Calculated properties

## CsCr2F6 (cesium chromium fluoride) (Imma)
r2SCAN+U fit to orders, mean field results
mean-field estimate of the Curie point from Jij fitted to spin-configuration energies: 75 K

## RhSbSe (P2_13)
HSE06 hybrid DFT results
calculated E_gap: 1.2 eV

## PbTa2O5F2 (Fmm2)
HSE06 hybrid DFT results
calculated smallest direct band-gap energy Eg,dir: 4.41 eV

## C15 HfFe2 (Fd-3m)
DFT (PBE) results
E_f: -0.3 eV/atom

## KGaSn2S6 (potassium gallium tin sulfide) (P1)
r2SCAN meta-GGA results
E_f: -0.8 eV/atom

## La2ZnNiO5 (lanthanum zinc nickel oxide) (Ima2)
r2SCAN+U results
net spin moment: 0.0 μB/atom

## Eu2IrH6Cl (R-3m)
DFT (PBE) results
E_f: -0.8 eV/atom

## LuHfBO5 (C2/c)
r2SCAN meta-GGA results
net spin moment: 0.0 μB/atom

## Mn2MoO4 (C2/c)
r2SCAN+U results
volume: 12 Å³ per atom

## ZnAl2SiSb4 (I-42m)
HSE06+D3 results
net spin moment: 0.0 μB/atom

## K2AgPdCl6 (potassium silver palladium chloride) (P4/mnc)
HSEsol results
calculated E_gap: 0.0 eV

## Cs3Zn4Sb5O18 (P321), compare: mixture
RPBE results
volume calculated with the RPBE functional: 19.23 Å³ per atom
RPBE formation energy: -1.337 eV/atom

## SiH3(NH2) (Cmc21)
r2SCAN+D4 results
ρ_calc: 1.06 g cm⁻³

## MgSiF6·2H2O (P-1)
r2SCAN+rVV10 results
volume: 9 Å³ per atom

## NaCrTi2O6 (sodium chromium titanium oxide) (Cmmm)
r2SCAN+U results
largest local moment: 2.21 Bohr magnetons
saturation magnetization: 0.00 T
ferromagnetic stabilization energy relative to the lowest competing magnetic order: -244 meV per magnetic atom

## Ba2Ca(BO3)2 (R-3m)
DD-r2SCANH with spin-orbit coupling results
calculated E_gap: 7.7 eV

## Mn3As2 (manganese arsenide) (Pmc2_1)
r2SCAN meta-GGA results
ρ_calc: 5.89 g cm⁻³
energy above the lowest-energy combination of other phases: 29 meV atom⁻¹
cohesion energy: 3.50 eV/atom
DOS(EF): 0.18 per eV per atom

## full-Heusler Rh2MnSi
r2SCAN meta-GGA results
ρ_calc: 9.12 g cm⁻³
energy above the lowest-energy combination of other phases: -16 meV atom⁻¹
cohesion energy: 5.44 eV/atom
DOS(EF): 0.27 per eV per atom

## LiSiB (P6_3mc)
r2SCAN meta-GGA results
E_f: -0.1 eV/atom

## BeB2N2 (P6_3/mmc)
r2SCAN meta-GGA results
calculated smallest direct band-gap energy Eg,dir: 5.39 eV

## Ti3Co7B2 (titanium cobalt boride) (R-3m)
DFT (PBE) results
net spin moment: 0.0 μB/atom

## barium hexafluorosilicate (R-3m)
HSE06 hybrid DFT results
volume: 13 Å³ per atom
experiment: volume = 13.08 Å³/atom (diffraction)

## ThCoH3 (thorium cobalt hydride) (Cmcm)
DFT (PBEsol) results
largest local moment: 0.81 Bohr magnetons
saturation magnetization: 0.00 T
absolute spin polarisation at the Fermi level: 0.0 %
ferromagnetic stabilization energy relative to the lowest competing magnetic order: -18 meV per magnetic atom

## chromium tantalate (Cmmm)
r2SCAN+U+rVV10 results
volume: 11 Å³ per atom

## Ti-Co-Bi compound Ti4CoBi2 (I4/mcm)
DFT (PBE) results
ρ_calc: 8.12 g cm⁻³
energy above the lowest-energy combination of other phases: -89 meV atom⁻¹
cohesion energy: 4.79 eV/atom
DOS(EF): 0.54 per eV per atom

## U-Mn compound U2Mn (P6/mmm)
r2SCAN meta-GGA results
net spin moment: 0.6 μB/atom

## MnPoO3 (Pnma)
r2SCAN meta-GGA results
net spin moment: 0.0 μB/atom

## SrLaTcN4 (P21)
HSE06, on the structure from r2SCAN+rVV10, of the electrons alone, at long wavelengths results
n (HSE06): 2.263
HSE06-calculated refractive-index anisotropy Δn: 0.225

## LaNpN3 (Imma)
r2SCAN meta-GGA results
largest local moment: 1.21 Bohr magnetons
saturation magnetization: 0.00 T
ferromagnetic stabilization energy relative to the lowest competing magnetic order: -41 meV per magnetic atom

## CuAuI4 (copper gold iodide) (P4_2/mcm)
HSE06 hybrid DFT results
calculated smallest direct band-gap energy Eg,dir: 1.15 eV
ρ_calc: 3.71 g cm⁻³
energy above the lowest-energy combination of other phases: 10 meV atom⁻¹

## Bi2Sn5As2Te5 (R-3m)
r2SCAN+rVV10 results
ρ_calc: 7.12 g cm⁻³
cohesion energy: 3.13 eV/atom
DOS(EF): 0.015 per eV per atom

## UTaN2 (uranium tantalum nitride) (Pnma)
r2SCAN meta-GGA results
E_f: -1.5 eV/atom